HSE06 run on CuSi2N3 (Imm2) finished: theoretical band gap = 3.1 eV
QSGW run on HfOS (P4/nmm) finished: theoretical band gap = 2.5 eV
r²SCAN run on KAg₃Au₂ (P6/mmm) finished: theoretical band gap = 0.0 eV
HSE06 run on Ag₂ScInS₄ (Imma) finished: theoretical band gap = 1.0 eV
HSE06 run on YTiRuO6 (P21/c) finished: theoretical band gap = 2.4 eV
r²SCAN run on AgCrOF₄ (P4/n) finished: theoretical band gap = 1.9 eV
HSE06 run on RuI3 (Pmmn) finished: theoretical band gap = 1.0 eV
HSE06 run on Sr₃BiN (P6₃/mmc) finished: theoretical band gap = 1.1 eV [experiment: Sr3BiN (Pm-3m): band gap = 0.89 eV (powder, diffuse reflectance)]
HSE06 run on sillenite PbBi₁₂O₂₀ finished: theoretical band gap = 3.3 eV
HSE06 run on V₂WO₆ (P4₂/mnm) finished: theoretical band gap = 2.1 eV
HSE06 run on Sr₄Re₆O₁₉ (P3̄m1) finished: theoretical band gap = 0.0 eV
DD-r²SCANH with spin-orbit coupling run on FrH (Pm-3m) finished: theoretical band gap = 4.4 eV